Calculated properties

tetragonal Pt<sub>3</sub>Ti<sub>4</sub> in I4/mmm, tetragonal, start: r²SCAN
functional: G₀W₀@r2SCAN
lifetime of electrons at 2 eV by G0W0: 2.0 fs
inelastic mean free path of electrons at 2 eV by G0W0: 0.4 nm
lifetime of holes at 2 eV by G0W0: 4.2 fs
inelastic mean free path of holes at 2 eV by G0W0: 2.5 nm
inelastic mean free path of electrons at 5 eV by G0W0: 0.6 nm

trirutile zinc antimonate
functional: DFT (r2SCAN)
volume: 11.3 Å³ per atom
experiment: volume = 11.19 Å³/atom (diffraction)